As measured, TaYO4 (M' monoclinic, P2/c) has a formation enthalpy of -2067 kJ/mol (powder, 298 K, oxide melt solution calorimetry with literature oxide enthalpies). When tetragonal TaYO4 [P-4m2] is calculated with DFT (r2SCAN) (remark: doubtful: it includes the strain energy of another functional's geometry), the formation energy is -3.32 eV atom⁻¹.

When rhombohedral MnCaF2I2 [R-3m] is calculated with DFT (PBE), the formation energy is -1.63 eV atom⁻¹.

We ran revTPSS on monoclinic ScSb3Se3Te3 [Cm] and found that its calculated smallest valence-to-conduction band gap at the same k-point is 0.622 eV.

We ran HSEsol on a two-dimensional (2D) nanosheet of ordered ReS1.5Se0.5 and found that its calculated E_g is 0.00 eV.